With ωB97X, we obtain for ZnMg2Te3 (No. 9) a theoretical band gap of 7.00 eV. With PET-MAD-S 1.6+D3(BJ) (machine-learned potential), we obtain for AlGaPSb (No. 115) an elastic stiffness constant C44 of 46.63 GPa, an isotropic Poisson ratio (VRH) of 0.264, a Vickers hardness (empirical model) of 5.478 GPa, a longitudinal wave velocity of the polycrystalline aggregate of 5.131 km/s, an aggregate shear-wave velocity VS of 2.907 km/s and an elastic-constant Debye temperature TD of 333.1 K. With PBEsol+SOC, we obtain for Sc3CoNi2 (P4/mmm) a net spin moment of 0.04 μB per atom. With MACE-MPA-0+D3(BJ) (machine-learned potential), we obtain for Rb4Sr4AsPBi2 (No. 107) an average volume per atom of 40.2 A^3/atom. With r2SCAN meta-GGA, we obtain for Au3YB2 (No. 191) an out-of-plane (c-axis) ρλ product of 6.979 10⁻¹⁶ Ω m². With DFT (PBEsol), we obtain for CuAgAuPd (No. 99) a bulk modulus B0 of 163 GPa. With rev-vdW-DF2, we obtain for Ca2SCl2 (No. 166) a bulk modulus B0 of 24 GPa. Calculations on GaAlSb2 (I-42d) with DFT (PBEsol) (remark: doubtful) yield a me* of 0.05 m₀. With MACE-MPA-0 (machine-learned potential), we obtain for AlTeS (No. 63) (pressurized to 4.5 GPa) a lowest zone-center optical phonon frequency (negative if imaginary) of -138.4 1/cm. Calculations on RbBrCl2 (No. 166) with r2SCAN meta-GGA yield an average volume per atom of 30.6 A^3/atom. Calculations on InBN2 (No. 115) with MS-B86bl yield an average volume per atom of 10.1 A^3/atom. With DFT (PBEsol), we obtain for ZnRuTi2 (No. 123) an average volume per atom of 14.5 A^3/atom. In experiments on Cu2HfP2 (P-3m1), a = 3.799, c = 6.16 Å (powder). Calculations on Cu2HfP2 (P-3m1) with r2SCAN meta-GGA yield a lattice parameter along the a axis of 3.781 Å, a cell parameter along the c axis of 6.135 Å, a ρ of 8.033 g/cm^3 and a mean distance to the closest neighbouring atom of 2.371 Å. Calculations on MgCd2ZnO4 (Pm) with PBE0-1/3 yield an average volume per atom of 13.8 A^3/atom. With vdW-DF3-opt2, we obtain for CuGaAl (F-43m) an average volume per atom of 15.7 A^3/atom. With DFT (PBEsol), we obtain for Be2Zn3CdSe2Te4 (C2) (remark: doubtful) a static k value of 10.9. With HSE06 hybrid DFT, we obtain for ScPd5S (P4/mmm) a theoretical band gap of 0.00 eV. Calculations on NaKSbH (No. 156) with vdW-DF2 yield a theoretical band gap of 0.63 eV. Calculations on Pd3Fe (No. 139) with HSE06 hybrid DFT (remark: without LO-TO splitting) yield a highest-frequency Γ mode without LO–TO splitting of 219 1/cm. Calculations on Cd6S2Te3Se (No. 8) with HSE06 hybrid DFT yield a theoretical band gap of 1.02 eV. Calculations on CuBiTiS4 (Imma) with r2SCAN+rVV10 yield a theoretical band gap of 0.00 eV. With rev-vdW-DF2, we obtain for InSi2HS (No. 156) an E_form of -0.20 eV atom⁻¹. With r2SCAN meta-GGA, we obtain for Ti3ZrHf2N6 (No. 12) (uniaxial strain ∥ [100]: +0.8%) a D(E) averaged from about 0.4 eV below to about 0.4 eV above EF of 0.388 states/eV per atom, a strain energy per atom of 0.822 meV per atom and a longitudinal stress in uniaxial tension (+) or compression (−) of 3.106 GPa. Calculations on SnCoBa2 (No. 160) with DFT-LDA yield a theoretical band gap of 0.00 eV. Calculations on Mg3Zr (P4/mmm) with PET-OMAD-S (machine-learned potential) yield an E_form of 0.04 eV atom⁻¹. Calculations on Ag2AuPt (No. 160) with DFT (PBEsol) yield a D(E) averaged from about 0.2 eV below to about 0.2 eV above EF of 0.345 states/eV per atom and a mean Fermi velocity ⟨vF⟩ of 9.358 10⁵ m/s. Calculations on GaMnGe (No. 129) with HSE06 hybrid DFT yield an average volume per atom of 17.4 A^3/atom. Calculations on VTlF6 (No. 166) with rVV10 (remark: doubtful) yield a me* of 2.51 m₀. With DFT (PBEsol), we obtain for Zn4CdS4Te (No. 160) (fixed MgZn4S4Te cell) a lowest zone-center optical phonon frequency (negative if imaginary) of 31.95 1/cm. With DFT (PBEsol), we obtain for TiMgLi2Se4 (No. 10) a shear modulus (VRH average) of 27.17 GPa, a polycrystalline Young's modulus (Hill) of 68.72 GPa, an isotropic Poisson ratio (VRH) of 0.265, a longitudinal wave velocity of the polycrystalline aggregate of 4.385 km/s, an aggregate shear-wave velocity VS of 2.480 km/s and an elastic-constant Debye temperature TD of 308.3 K. Calculations on RbLuIn2I6 (R3) with HSE06 hybrid DFT yield an elastic stiffness constant C33 of 10.56 GPa, an elastic stiffness constant C44 of 4.17 GPa, an isotropic Poisson ratio (VRH) of 0.389, a longitudinal wave velocity of the polycrystalline aggregate of 1.741 km/s, an aggregate shear-wave velocity VS of 0.742 km/s and an elastic-constant Debye temperature TD of 68.28 K. With HSE06 hybrid DFT, we obtain for AgPtCa6 (No. 38) (uniaxial strain ∥ [010]: +0.75%) an average volume per atom of 33.4 A^3/atom.